Calculated properties

[rVV10] trigonal VMo₃S₂Se₆ in P3m1: K_0 = 50 GPa
[r2SCAN] SnGeSi2O8 in Immm: K_0 = 268 GPa
[r2SCAN] EuGe2-type barium disilicide: K_0 = 55 GPa [experimental value: BaSi2 (Pnma): bulk modulus = 27.9 GPa]
[MACE-MPA-0 (machine-learned potential)] V2ZrN in Cmmm (remark: doubtful: the cell is unstable against strain in DFT): K_0 = 147 GPa